{"compound": "YB2C2", "space_group": "P4/mbm", "method": "PBEsol", "average DOS within approximately ±0.4 eV of the Fermi level [states/eV per atom]": 0.169, "Voigt–Reuss–Hill shear modulus [GPa]": 132.7, "VRH-averaged elastic modulus E [GPa]": 321.7, "C11 [GPa]": 537.6, "C12 [GPa]": 213.9, "C13 [GPa]": 41.71, "measured": "shear modulus = 87 GPa (polycrystal), Young's modulus = 207 GPa (polycrystal)"}
{"compound": "CuIrAl", "space_group": "No. 47", "method": "PBEsol", "average DOS within approximately ±0.4 eV of the Fermi level [states/eV per atom]": 0.354}
{"compound": "RhPtCo₃Al₁₀", "space_group": "No. 6", "system": "neutral Al monovacancy (V_Al) (site 6 of 10), 30-atom host supercell", "method": "PBEsol", "average DOS within approximately ±0.4 eV of the Fermi level [states/eV per atom]": 0.419}
{"compound": "Ba₄Mg₂In₂Si₃Ge", "space_group": "No. 42", "system": "neutral In monovacancy (V_In), 24-atom host supercell", "method": "PBEsol", "average DOS within approximately ±0.4 eV of the Fermi level [states/eV per atom]": 0.509}